Calculated properties

Q: What does r2SCAN+U give for CrV2O6 in No. 136?
A: The cell volume per atom is 10 Å³/atom.

Task: estimate the r2SCAN result for Ag3AsSe4 in No. 217.
Answer: density ρ 6.55 g/cm³, energy above the convex hull of competing phases 157 meV atom⁻¹ and E_coh 2.68 eV per atom

Task: estimate the r2SCAN result for La2Pd2Cu15 in R-3m.
Answer: cell volume per atom 14 Å³/atom

Task: estimate the r2SCAN+U result for KCoCl3 in No. 62.
Answer: net magnetization 0.0 Bohr magnetons per atom

Q: What does HSE06 give for RbMgBr3 in No. 127?
A: The theoretical bandgap energy is 4.1 eV.

Task: estimate the r2SCAN+rVV10 result for NiTcO3 in No. 148 (remark: the magnetic order is undecided).
Answer: net magnetization 0.0 Bohr magnetons per atom

Task: estimate the r2SCAN result for ScTiGe4 in No. 38.
Answer: net magnetization 0.0 Bohr magnetons per atom

Q: What does r2SCAN give for Ra2CmNbO6 in Fm-3m?
A: The density ρ is 9.08 g/cm³, the energy above the convex hull of competing phases is -53 meV atom⁻¹ and the E_coh is 6.23 eV per atom.

Q: What does r2SCAN+D4 give for PTeO4F in No. 2?
A: The density ρ is 4.21 g/cm³.

Q: What does r2SCAN+rVV10 give for RbF in No. 38?
A: The cell volume per atom is 20 Å³/atom.
Measurements on RbF (Fm-3m) find a volume of 22.43 Å³/atom (diffraction).

Task: estimate the PBE result for CeTi2B6 in P6/mmm.
Answer: cell volume per atom 10 Å³/atom

Task: estimate the r2SCAN+U result for KV2O4 in No. 62.
Answer: maximum on-site magnetic moment 1.25 Bohr magnetons, net magnetization 0.46 T, spin polarization ratio at the Fermi energy (absolute value) 100 % and lowest energy among non-FM spin configurations, referenced to FM 12 meV per magnetic atom